Calculated properties

Calculations on SiGa (I-4m2) with PBE yield a volume of 17.2 Å³/atom.

Calculations on In2SeS (P-1) with PBE+D3(BJ) yield a formation energy of -0.53 eV/atom.

Calculations on LiNiHf2F11 (C2/m) with PBE+U yield a volume of 13.6 Å³/atom.

With PBE, we obtain for MoZrN₂ (R3̄m) a volume of 11.1 Å³/atom.

With HSE06, we obtain for CuPt-ordered Ga2PAs (R3m) (+2.4% uniaxial strain along [0001]) a calculated band gap of 1.42 eV. In experiments on unstrained Ga2PAs (alloy, F-43m), the band gap is 2.0 eV (300 K).

With PBEsol, we obtain for NiPdPtFe (Pmmm) (under biaxial strain of -4.5% in the (010) plane, other dimensions fixed) a magnetic moment of 1.11 μB/atom.

With PBE, we obtain for AlGa₅P₄As₂ (P3m1) ([112̄0] axis strained uniaxially by -0.8%) a calculated band gap of 0.41 eV.

Calculations on Fe2SSe (P4/nmm) (+3% biaxial strain in the (001) plane) with r2SCAN+rVV10 (remark: doubtful) yield a density of states within about 0.2 eV of the Fermi level of 0.586 states/eV per atom.

With PET-OMat-S (machine-learned potential), we obtain for MoTa₂N₃ (P6̄) a shear modulus (Hill average) of 144.3 GPa, a Young's modulus (Hill average) of 374.1 GPa, an elastic constant C11 of 471.3 GPa, an elastic constant C12 of 246.3 GPa, an elastic constant C13 of 183.6 GPa and an elastic constant C33 of 590.8 GPa.

With PBE, we obtain for kieserite-type H₂NiSeO₅ (remark: doubtful) a hole mass (harmonic mean over directions) of 5.099 m_e.

Calculations on famatinite Cu₃SbS₄ (I4̄2m) (under biaxial strain of +1.5% in the (001) plane, other dimensions fixed) with r²SCAN yield a calculated band gap of 0.00 eV. In the lab, unstrained Cu3SbS4 (famatinite, I-42m) shows a band gap of 0.74 eV (298 K).

Calculations on ordered EuS₀.₅Te₀.₅ (P4/mmm) with PET-OMat-S (machine-learned potential) yield a formation energy of -1.84 eV/atom.